Calculations on rhombohedral SmNiO3 [R-3] with HSE06 yield a volume of 11 Å³/atom. When SmNiO3 (Pnma) is measured, the volume is 10.96 Å³/atom (diffraction).
With r2SCAN, we obtain for brownmillerite-type Ca2Al2O5 a volume of 11 Å³/atom.